formula, symmetry, case, measured, functional, computed band gap [eV]
tetragonal Sc3Si2, P4/mbm, -, -, HISS, 0.00
trigonal SrZrSO6, P312, +3.6% shear strain between [11-20] and [0001], -, DD-r²SCANH, 5.40
kesterite Li2CuPS4, -, -, -, HSE06 hybrid DFT, 3.39
ZnO, P3m1, -, ZnO (phase not stated): band gap = 3.37 eV (intrinsic ZnO), optB86b-vdW, 0.70
tetragonal Ti2NiAg, P4/mmm, on the lattice of Sc2NiAg, -, BEEF-vdW, 0.00
orthorhombic Hf4Nb4InGa, Cmmm, -, -, r2SCAN meta-GGA, 0.00
hexagonal LiMgP, P63mc, -, LiMgP (F-43m): band gap = 2.43 eV (optical), HLE16, 2.66
monoclinic NbWSe4, P2/m, on the lattice of NbWS4, -, r²SCAN+rVV10, 0.00
CsKScBiTe4, P2/m, -, -, HSE06 hybrid DFT, 1.96
rhombohedral Zr2N, R-3m, -, -, HISS, 0.00
trigonal MgThI6, P-31m, -, -, BEEF-vdW, 2.60
tetragonal Al2TeSe4, I4/m, -1% biaxial strain in the (001) plane, -, TASK, 2.14
tetragonal Ba3Sc2Cu2O5S2, I4/mmm, -0.75% uniaxial strain along [001], "unstrained Ba3Sc2Cu2O5S2 (I4/mmm): band gap = 3.27 eV (powder, diffuse reflectance)", HSE06 hybrid DFT, 2.98
ScGaN2, P2/m, on the lattice of ScAlN2, -, HSE06 hybrid DFT, 2.45
Zr3SiSe, Cmcm, +1.6% biaxial strain in the (001) plane, -, HISS, 0.00
rhombohedral LaPt4Al3, R-3m, +2.25% biaxial strain in the (11-20) plane, -, DFT (PBEsol), 0.00